According to PBE0-1/3, Br6CsIrKRb in #216 has an average volume per atom of 35.3 Å³/atom.
Experimentally, Ni2SnZr2 (P4/mbm) has a volume of 17.05 Å³/atom (diffraction). According to PBEsol, Ni2SnZr2 in #65 has an average volume per atom of 17.1 Å³/atom.
According to PET-MAD-S 1.6 (machine-learned potential), CGa4O4 in #82 (+0.5% axial strain in the [110] direction) has an average volume per atom of 12.9 Å³/atom.
According to optB88-vdW, cubic magnesium peroxide ((001)-plane biaxial strain: -1%) has an average volume per atom of 9.7 Å³/atom.